{"compound": "BaF8PbRa2", "space_group": "P4/mmm, tetragonal", "method": "SCAN", "theoretical band gap [eV]": 5.55}
{"compound": "Ba2InNi2", "space_group": "R-3m, rhombohedral", "system": "at 2 GPa", "method": "LDA", "density of states within about 0.2 eV of the Fermi level [states/eV per atom]": 0.777}
{"compound": "AuTe2Ti6", "space_group": "P-62m, hexagonal", "method": "PET-OMAD-S (machine-learned potential)", "lowest optical phonon at the zone centre (negative if imaginary) [cm⁻¹]": 75.32}
{"compound": "GeAsSe", "space_group": "Pnna", "method": "r2SCAN+D3(BJ)", "remark": "without LO-TO splitting", "highest zone-center phonon [cm-1]": 324}
{"compound": "B2GeO6Zn", "space_group": "R-3, rhombohedral", "method": "PBEsol", "remark": "doubtful", "hole mass (harmonic mean over directions) [m_e]": 1.913}
{"compound": "AsCo4La2P3", "space_group": "Amm2, orthorhombic", "method": "PBEsol", "lowest optical phonon at the zone centre (negative if imaginary) [cm⁻¹]": 99.72}
{"compound": "ordered Hg0.5Zn0.5Te", "space_group": "P-4m2, tetragonal", "system": "-3% equibiaxial strain in (001)", "method": "PBEsol", "volume [Å³/atom]": 30.4}
{"compound": "Al2As3In2Sb", "space_group": "P-4m2, tetragonal", "method": "r2SCAN+SOC", "theoretical band gap [eV]": 0.61}
{"compound": "Si3Ti2V", "space_group": "Amm2, orthorhombic", "system": "at 12 GPa", "method": "HSE06", "theoretical band gap [eV]": 0.00}
{"compound": "ordered In0.75Ga0.25P", "space_group": "R3m, rhombohedral", "method": "PET-OMat-S (machine-learned potential)", "mean lattice thermal conductivity at 300 K [W/(m K)]": 33.74, "lattice thermal conductivity across the c axis at 300 K [W/(m K)]": 34.46, "lattice thermal conductivity along the c axis at 300 K [W/(m K)]": 32.30, "mean lattice thermal conductivity at 300 K with a single isotope of each element [W/(m K)]": 34.13}
{"compound": "As3Ga2In", "space_group": "C2/m, monoclinic", "method": "HSE06", "theoretical band gap [eV]": 0.65}
{"compound": "GaZr3", "space_group": "Pm-3n, cubic", "method": "PBEsol", "formation energy [eV/atom]": -0.34}
{"compound": "MoSi2-type AlAu2", "space_group": "I4/mmm, tetragonal", "system": "+3% equibiaxial strain in (110)", "method": "r2SCAN+SOC", "remark": "doubtful", "energy relative to the unstrained cell [meV/atom]": 13.28}
{"compound": "anatase-type ZrO2", "space_group": "I41/amd", "method": "r²SCAN", "static dielectric constant": 15.2, "experimental value": "ZrO2 (phase not stated): static permittivity 25 (gate dielectric)"}
{"compound": "ordered Ba0.5Sr0.5Bi5", "space_group": "C2/m, monoclinic", "system": "sheared by +4.5% between the [010] and [100] axes", "method": "PET-OMat-S (machine-learned potential)", "remark": "doubtful: it relaxed to a cell whose proportions differ from the given one's by over 8%; without LO-TO splitting", "highest zone-center phonon [cm-1]": 98}
{"compound": "Cu6InMg", "space_group": "P-6m2, hexagonal", "method": "r²SCAN", "volume [Å³/atom]": 13.4}
{"compound": "CsCdYF6", "space_group": "P312", "method": "PBEsol", "electron effective mass [m_e]": 0.65}
{"compound": "P2SSeTe2", "space_group": "P-1, triclinic", "method": "rev-vdW-DF2", "remark": "without LO-TO splitting", "highest zone-center phonon [cm-1]": 450}
{"compound": "CdHgTe4Zn2", "space_group": "P3m1, trigonal", "method": "PET-OMat-S (machine-learned potential)", "lowest optical phonon at the zone centre (negative if imaginary) [cm⁻¹]": 20.84}
{"compound": "ordered Sn0.6Si0.4", "space_group": "I4_1/amd, tetragonal", "method": "HSE06", "remark": "doubtful", "theoretical smallest direct gap [eV]": 0.210}
{"compound": "Al2CaMg2", "space_group": "I4/mmm, tetragonal", "method": "PBEsol", "remark": "doubtful: the cell is unstable against strain in DFT", "elastic constant C11 [GPa]": 26.15, "elastic constant C12 [GPa]": 66.46, "elastic constant C13 [GPa]": 29.50, "elastic constant C33 [GPa]": 97.89, "elastic constant C44 [GPa]": 35.81}
{"compound": "AlCd3Zn2", "space_group": "Cmmm, orthorhombic", "method": "r²SCAN", "volume [Å³/atom]": 19.3}
{"compound": "AlCuIrMg", "space_group": "F-43m, cubic", "method": "PBEsol", "density of states within about 0.2 eV of the Fermi level [states/eV per atom]": 0.346, "mean Fermi velocity [10⁵ m/s]": 8.215, "shear modulus (Hill average) [GPa]": 49.02, "Young's modulus (Hill average) [GPa]": 132.6, "elastic constant C11 [GPa]": 172.0, "elastic constant C12 [GPa]": 138.6}
{"compound": "AlGa2Li3O6", "space_group": "C2/m, monoclinic", "method": "MACE-MPA-0 (machine-learned potential)", "formation energy [eV/atom]": -2.35}
{"compound": "AgCu4Ti", "space_group": "F-43m, cubic", "method": "r2SCAN+rVV10", "volume [Å³/atom]": 13.1}
{"compound": "CuS7Y3Zr", "space_group": "P6_3mc, hexagonal", "method": "PET-MAD-S 1.6 (machine-learned potential)", "bulk modulus [GPa]": 70}
{"compound": "C2HgN2", "space_group": "I-42d, tetragonal", "system": "at 1 GPa", "method": "r2SCAN+D3(BJ)", "lattice constant a [Å]": 9.361, "lattice constant c [Å]": 8.507, "density [g/cm³]": 4.502, "mean distance to the nearest neighbour [Å]": 1.329, "shortest distance from Hg to its first shell of neighbours [Å]": 2.026, "longest distance from Hg to its first shell of neighbours [Å]": 2.026, "experimental value": "C2HgN2 (I-42d) at ambient pressure: density 4 g/cm³; C2HgN2 (I-42d) at ambient pressure: a = 9.692, c = 8.902 Å (diffraction)"}
{"compound": "CoRhTaZn", "space_group": "I-4m2, tetragonal", "method": "HSE06", "remark": "without LO-TO splitting", "highest zone-center phonon [cm-1]": 234}
{"compound": "corundum-type manganese(III) oxide", "space_group": "R-3c, rhombohedral", "method": "PBEsol", "remark": "doubtful; without LO-TO splitting", "highest zone-center phonon [cm-1]": 634}
{"compound": "LaRh2ZnIn2", "space_group": "Cccm", "method": "HSE06", "formation energy [eV/atom]": -0.64}
{"compound": "Be2GeP4Sn", "space_group": "I-4, tetragonal", "system": "-1% equibiaxial strain in (001)", "method": "PBEsol", "volume [Å³/atom]": 18.2}
{"compound": "Cd3S2Te2Zn", "space_group": "P3m1, trigonal", "system": "at 6 GPa", "method": "LDA", "remark": "without LO-TO splitting", "highest zone-center phonon [cm-1]": 351}